DFT results

GGA-PBEsol gives trigonal Al₃PAs₂ in P3m1 a static permittivity of 11.2. GGA-PBE predicts that 4H-zinc sulfide in P6₃mc (biaxially strained by +1.6% in the (0001) plane, cell otherwise fixed) has a static permittivity of 9.8. Measurements on unstrained ZnS (sphalerite, F-43m) find a static permittivity of 8.3 (mineral). AM05 gives CuInGeSe4 in I-4 a calculated smallest direct gap of 0.711 eV. GGA-PBE predicts that cubic Mg₃CdO₄ in Pm3̄m (biaxially strained by -0.5% in the (111) plane) has an energy relative to the unstrained cell of 0.589 meV/atom and a mean in-plane stress, positive in tension of -1.562 GPa. PET-OMAD-S (machine-learned potential) predicts that orthorhombic barium metaplumbate (+1% strain applied along the [100] axis) has a volume of 15.9 Å³/atom. In the lab, unstrained BaPbO3 (Imma) shows a volume of 15.44 Å³/atom (diffraction). GGA-PBE gives orthorhombic TiSiO₄ (titanium orthosilicate) in Cmmm a mean electron mass of 0.83 m_e. GGA-PBEsol gives monoclinic InGaO₃ in Cm a lattice constant a of 12.19 Å, a lattice constant b of 3.176 Å, a lattice constant c of 6.408 Å, a density of 6.479 g/cm³, a mean distance to the nearest neighbour of 1.952 Å and a β of the conventional cell of 106.0 °. GGA-PBE gives rhombohedral La₂PbHfO₆ in R3̄ (biaxially strained by +3% in the (0001) plane) a volume of 17.3 Å³/atom. HSE06 hybrid DFT predicts that trigonal Cd₄Hg₂STe₅ in P3m1 has a calculated smallest direct gap of 0.261 eV. GGA-PBEsol predicts that orthorhombic Zr₃CN₂ in Immm (-1% strain applied along the [001] axis) has a lattice constant a of 3.255 Å, a lattice constant b of 4.586 Å, a lattice constant c of 9.638 Å, a density of 7.240 g/cm³, a mean distance to the nearest neighbour of 2.279 Å and a shortest distance from N to its first shell of neighbours of 2.278 Å. GFN1-xTB (tight binding) predicts that trigonal WMoS₃Se in P3m1 (remark: doubtful: it relaxed to a cell whose proportions differ from the given one's by over 8%) has a volume of 17.7 Å³/atom. GGA-PBEsol predicts that orthorhombic Mg₂Cd₄SeTe₅ in Pmm2 has a lattice constant a of 4.540 Å, a lattice constant b of 4.541 Å, a lattice constant c of 19.14 Å, a density of 5.115 g/cm³ and a mean distance to the nearest neighbour of 2.760 Å.